DFT results

Within r2SCAN with independent particles and HSE06's gap, where absorption reaches 1 per μm, zincblende BAs (based on the r2SCAN crystal structure) (remark: by direct transitions alone, 2.28 eV above the indirect gap) is found to have a computed optical gap of 4.11 eV. Experimentally, it has a band gap of 1.82 eV (zincblende). Within r2SCAN with independent particles and HSE06's gap, where absorption reaches 1 per μm, Nowotny–Juza CdLiP (based on the r2SCAN crystal structure) is found to have a computed optical gap of 1.45 eV. Measurements on it find a band gap of 1.3 eV (half-Heusler). orthorhombic CuGeO3 [Pmma] (on the r2SCAN+U+rVV10 structure) was studied in r2SCAN+U+rVV10 with independent particles and HSE06's gap, where absorption reaches 1 per μm, where its computed optical gap equals 4.01 eV. Measurements on it find a band gap of 3.5 eV (orthorhombic chain germanate, optical absorption). Within r2SCAN with independent particles and G0W0's gap, where absorption reaches 1 per μm, frankdicksonite (BaF2) (based on the r2SCAN crystal structure) (remark: by direct transitions alone, 0.12 eV above the indirect gap) is found to have a computed optical gap of 10.57 eV. Experiment gives it a band gap of 10.5 eV. Within r2SCAN+rVV10 with independent particles and HSE06's gap, where absorption reaches 1 per μm, SnGeS3 [P21/c] (on the r2SCAN+rVV10 structure) (remark: by direct transitions alone, 0.28 eV above the indirect gap) is found to have a computed optical gap of 2.45 eV. Experiment gives it a band gap of 2.23 eV. RbH3Se2O6 [P2_12_12_1] (based on the r2SCAN crystal structure) was studied in G0W0 and the Bethe-Salpeter equation, for the lowest exciton, which may be dark or indirect, where its computed optical gap equals 5.38 eV. Measurements on it find an optical gap of 4.84 eV (single crystal, 293 K, optical absorption edge). Within r2SCAN with independent particles and HSE06's gap, where absorption reaches 1 per μm, InF3 [R-3c] (on the r2SCAN structure) is found to have a computed optical gap of 6.71 eV. Experimentally, InF3 (R-3c) has a band gap of 8.2 eV. ThOSe [P4/nmm] (on the r2SCAN structure) was studied in r2SCAN with independent particles and HSE06's gap, where absorption reaches 1 per μm, where its computed optical gap equals 2.70 eV. Measurements on it find a band gap of 1.65 eV (single crystal, single-crystal optical absorption). rocksalt RbBr [Fm-3m] (lattice parameters and atomic positions from r2SCAN+rVV10) was studied in r2SCAN+rVV10 with independent particles and G0W0's gap, where absorption reaches 1 per μm, where its computed optical gap equals 7.41 eV. When it is measured, the band gap is 7.4 eV (rocksalt). antifluorite K2Se (lattice parameters and atomic positions from r2SCAN+rVV10) was studied in r2SCAN+rVV10 with independent particles and HSE06's gap, where absorption reaches 1 per μm (remark: by direct transitions alone, 0.14 eV above the indirect gap), where its computed optical gap equals 3.20 eV. Within G0W0 and the Bethe-Salpeter equation, for the lowest exciton, which may be dark or indirect, Li2MoO6Te [P2_1/c] (based on the r2SCAN crystal structure) (remark: estimated for the indirect exciton, with the direct one at 3.99 eV) is found to have a computed optical gap of 3.90 eV. zincblende ZnS (based on the r2SCAN crystal structure) was studied in r2SCAN with independent particles and G0W0's gap, where absorption reaches 1 per μm, where its computed optical gap equals 3.75 eV. In the lab, it shows a band gap of 3.8 eV (sphalerite, p-type).